DFT results

Formula & Symmetry & Case & observed & Method & Remark & Volume [Å³/atom] \\
\hline
NaTlO & No. 59 & - & - & HSE & doubtful: it relaxed to a cell whose proportions differ from the given one's by over 8% & 21 \\
InAl₂GaP₃Sb & No. 46 & - & - & PET-OMat-S (machine-learned potential) & - & 24 \\
ScNi₂Si₃ & No. 139 & +2% strain applied along the [100] axis & - & PET-MAD-S 1.6 (machine-learned potential) & - & 14 \\
CdO & Fm-3m & - & volume 12.94 Å³/atom (diffraction) & rev-vdW-DF2 & - & 13 \\
L21 MnCo₂Si & - & - & volume 11.09 Å³/atom (diffraction) & GGA-PBEsol & - & 11 \\
ZrPdCuIn & No. 131 & - & - & PET-OMAD-S (machine-learned potential) & - & 17 \\
BaSnO3 & R-3 & at 5 GPa & BaSnO3 (Pm-3m) at ambient pressure: volume 13.87 Å³/atom (diffraction) & HSE & - & 15 \\
PtTeSe₄ & No. 12 & - & - & rVV10 & - & 26 \\
InGa₃PSb₃ & No. 38 & (100) in-plane biaxial strain of +3% & - & rSCAN & - & 29 \\
ZnSbAs & No. 156 & (0001) in-plane biaxial strain of -4.5% & - & GGA-PBEsol & - & 20 \\
AgCu₈ & No. 162 & - & - & EAM (force field) & - & 13 \\
C₁₀CdMn₂O₁₀ & No. 2 & - & - & vdW-DF-C09 & - & 14 \\
C₄H₆N₆O₃ & No. 15 & (001) in-plane biaxial strain of +2.4% & unstrained C4H6N6O3 (C2/c): volume 9.76 Å³/atom (100 K, diffraction) & HSE06+D3 & - & 10 \\
Co₅PdNi₂ & No. 160 & under 5 GPa pressure & - & r²SCAN & - & 11 \\
CdSn4Se5 & R-3m & - & - & PET-OMat-S (machine-learned potential) & - & 27 \\
La₂DyAg & No. 139 & - & - & r²SCAN & - & 31 \\